DFT results

## BaLaSbO$_{5}$ in Pna2$_{1}$, orthorhombic
r²SCAN results
net spin moment: 0.00 μ_B/atom

## Ca$_{4}$As$_{6}$O$_{19}$ in I23, cubic
HSEsol results
computed min. direct gap: 4.58 eV
ρ$_{calc}$: 4.76 g/cc
E$_{compound}$ − E$_{competing}$ phases: 84 meV per atom

## silver nickel telluride (Ag$_{4}$NiTe$_{4}$) in P$\bar{4}$3m, cubic
r²SCAN+rVV10 results
computed bandgap: 0.00 eV

## hafnium sulfide (Hf$_{4}$S$_{5}$) in I4/mmm, tetragonal
r²SCAN+rVV10 results
volume: 18.2 A^3/atom

## Te in Pm-3m
r²SCAN+D4 results
G: 9 GPa
E: 25 GPa
observed: Te (A8, P3121): shear modulus 16.7 GPa; Te (hexagonal, P3121): Young's modulus 40 GPa

## (ClOF$_{3}$)(ClF$_{3}$) in P2$_{1}$2$_{1}$2$_{1}$, orthorhombic
HSE results
computed min. direct gap: 4.99 eV

## manganese cobalt nickel arsenide (Mn$_{4}$CoNi$_{3}$As$_{4}$) in P$\bar{4}$3m, cubic
r²SCAN results
G: 51 GPa
E: 135 GPa

## strontium iron nitride (SrFeN) in Cmcm, orthorhombic
r²SCAN results
enthalpy of formation: -0.50 eV/atom

## silver aluminum tin germanide (Ag$_{2}$AlSn$_{3}$Ge$_{3}$) in Cmcm, orthorhombic
r²SCAN results
ρ$_{calc}$: 5.99 g/cc
E$_{compound}$ − E$_{competing}$ phases: 68 meV per atom
E$_{coh}$: 3.37 eV/atom
density of states at the Fermi level: 0.12 per eV per atom

## CuZr2O5 in P21/c
r²SCAN results
ρ$_{calc}$: 5.93 g/cc
E$_{compound}$ − E$_{competing}$ phases: 42 meV per atom
E$_{coh}$: 6.64 eV/atom

## potassium thallium bismuth fluoride (K$_{2}$TlBi$_{2}$F$_{10}$) in Pmmm, orthorhombic, (0 5 1) face
r²SCAN results
surface energy γ: 0.26 J m-2

## Ir2SiO7 in P2
r²SCAN+rVV10 results
E$_{compound}$ − E$_{competing}$ phases: 77 meV per atom
E$_{coh}$: 5.43 eV/atom
density of states at the Fermi level: 0.35 per eV per atom

## Li$_{8}$Nb$_{8}$WMo$_{9}$B$_{54}$ in P31m, trigonal
r²SCAN results
volume: 8.7 A^3/atom

## pyrochlore Y$_{2}$Mo$_{2}$O$_{7}$
r²SCAN results
enthalpy of formation: -2.90 eV/atom

## GaSb3O6 in P21/m
r²SCAN+rVV10 results
enthalpy of formation: -1.57 eV/atom

## monoclinic NbTe$_{2}$ in C2/m, monoclinic
r²SCAN+DMFT at 600 K with a fixed double counting results
relative DMFT spectral weight of the magnetic ions at the poorer gap edge (taken as 0 for no gap or a gap set by a wide band): 0.00 %

## LiBe3O2(BO3) in P21
r²SCAN results
incompressibility: 154 GPa

## thorium manganese silicide (ThMn$_{2}$Si$_{2}$) in I4/mmm, tetragonal
r²SCAN results
volume: 17.6 A^3/atom
observed: volume 16.97 Å³/atom (diffraction)

## cobalt rhodium arsenide (CoRhAs) in Pnma, orthorhombic
GGA-PBEsol results
site magnetic moment (max.): 0.63 μ_B
saturation magnetisation μ_0M_s: 0.00 T
Fermi-level spin polarization magnitude: 0.00 %
min(E$_{non}$-FM) − E$_{FM}$: -8 meV per magnetic atom

## zirconium beryllium silicide (Zr$_{3}$Be$_{4}$Si$_{2}$) in P$\bar{6}$2m, hexagonal
r²SCAN results
net spin moment: 0.00 μ_B/atom

## copper iron oxide (Cu$_{24}$Fe$_{2}$O$_{15}$) in C2, monoclinic
r²SCAN+U results
enthalpy of formation: -0.68 eV/atom

## Ba$_{3}$SrTa$_{2}$Mo$_{2}$O$_{12}$ in Pn$\bar{3}$m, cubic
r²SCAN results
ρ$_{calc}$: 7.59 g/cc
E$_{compound}$ − E$_{competing}$ phases: 8 meV per atom
E$_{coh}$: 6.44 eV/atom

## nickel indium oxide (NiIn$_{2}$O$_{5}$) in P4$_{2}$/mbc, tetragonal
PET-MAD, harmonic, on a structure that the potential relaxed and DFT didn't results
wavenumber of the lowest-lying q = 0 optical phonon computed with an ML potential (negative for an unstable mode): -18 1/cm
highest zone-centre mode wavenumber from an ML force field neglecting LO/TO splitting: 725 1/cm
lowest phonon frequency at cell-doubling wavevectors from a machine-learning potential (negative if imaginary): -25 1/cm
wavenumber of the largest imaginary mode from a machine-learned force field (written as negative, 0 if absent): -25 1/cm
maximum phonon frequency (machine-learning potential): 725 1/cm

## BaPbLa2Ni2Ru2O12 in R-3
r²SCAN results
volume: 12.3 A^3/atom

## Sr3RuO5 in P4/nbm
r²SCAN results
remark: the magnetic order is undecided
site magnetic moment (max.): 1.10 μ_B
saturation magnetisation μ_0M_s: 0.18 T
Fermi-level spin polarization magnitude: 100 %
min(E$_{non}$-FM) − E$_{FM}$: 0.0 meV per magnetic atom

## HgSnBi$_{2}$ intermetallic in R$\bar{3}$m, rhombohedral
the relaxation of a second structure type (r²SCAN+rVV10) results
DFT bandgap difference (chalcopyrite minus original structure): 0.00 eV
volumetric change ΔV/V upon conversion to the chalcopyrite-type phase: 27.1 %

## magnesium rhenium nitride (MgReN$_{3}$) in Fmmm, orthorhombic
r²SCAN results
net spin moment: 0.00 μ_B/atom

## foordite SnNb$_{2}$O$_{6}$
r²SCAN results
G: 59 GPa
E: 150 GPa

## TlCd5O(OH)6F5 in P1, (101) surface
r²SCAN+rVV10 results
surface energy γ: 0.72 J m-2

## Mn5PdPt4 in C2/m
r²SCAN results
energy released on F$_{2}$ uptake: 7.78 eV per molecule
F$_{2}$ mass uptake (step 1): 1.6 %

## indium ruthenium niobium oxide (In$_{2}$RuNbO$_{8}$) in P2/c, monoclinic
r²SCAN results
volume: 11.9 A^3/atom

## BaFe2O3 in I41/amd
HSE results
net spin moment: 0.00 μ_B/atom